First-principles data

Compound, Space group, System, Method, Remark, Result, experimental value
Bi2Sb2Se3Te3, Cm, +3.38% shear strain between [001] and [010], PBE+D3(BJ), -, ΔE vs. the undeformed cell 3.039 meV atom⁻¹; shear stress component 0.947 GPa, -
IrCu2, I4/mmm, -, MACE-MPA-0 (machine-learned potential), -, C44 98.54 GPa; Poisson's ratio from the Hill-averaged bulk and shear moduli 0.363; vL (polycrystal) 4.219 km/s; polycrystalline transverse sound velocity 1.958 km/s; θD from elastic constants 279.6 K, -
Hf₃NbO₈, No. 10, -, PET-OMat-S (machine-learned potential), -, modulus of rigidity (Hill average) 89.40 GPa; Young's modulus (Voigt–Reuss–Hill average) 234.4 GPa; Poisson's ratio from the Hill-averaged bulk and shear moduli 0.311; vL (polycrystal) 6.273 km/s; polycrystalline transverse sound velocity 3.284 km/s; θD from elastic constants 469.7 K, -
δ-molybdenum mononitride, No. 186, -1% uniaxial strain along [0001], GGA-PBE, -, D(E) averaged from about 0.4 eV below to about 0.4 eV above EF 0.399 states/eV per atom; σ_uniaxial (tensile > 0) -5.874 GPa, -
yttrium dicarbide, No. 191, on the lattice of YB2, rSCAN, doubtful, average electron speed at the Fermi level 7.107 10⁵ m/s, -
PbTe₂Zn, No. 156, -, GGA-PBE, -, enthalpy of formation -0.31 eV/atom, -
ThCr2Si2-type As₂BaRu₂, -, "-2.25% biaxial strain in the (001) plane, other dimensions held", GGA-PBE, -, D(E) averaged from about 0.2 eV below to about 0.2 eV above EF 0.411 states/eV per atom; ΔE vs. the undeformed cell 16.70 meV atom⁻¹; avg. in-plane stress (+ = tension) -5.568 GPa, -
rubidium aluminate, No. 33, -2% biaxial strain in the (001) plane, GGA-PBE, -, ΔE vs. the undeformed cell 5.052 meV atom⁻¹; avg. in-plane stress (+ = tension) -2.587 GPa, -
Mg2ZnO3, Immm, -, GLLB-SC, -, calculated band gap 4.98 eV, -
CeSb, Fm-3m, +2% biaxial strain in the (001) plane, GGA-PBE, -, average electron speed at the Fermi level 0.611 10⁵ m/s; maximum atom-resolved spin moment 0.721 μB, unstrained CeSb (Fm-3m): ordered moment = 2.06 μB (for Ce)
ordered InAs₀.₅Sb₀.₅, No. 156, -, PBE+D4, without LO-TO splitting, highest Γ-point phonon frequency 204 cm⁻¹, -
ordered W₀.₅Mo₀.₅Ge₀.₅Si₁.₅, No. 99, -, SCAN, doubtful: it includes the strain energy of another functional's geometry, enthalpy of formation -0.28 eV/atom, -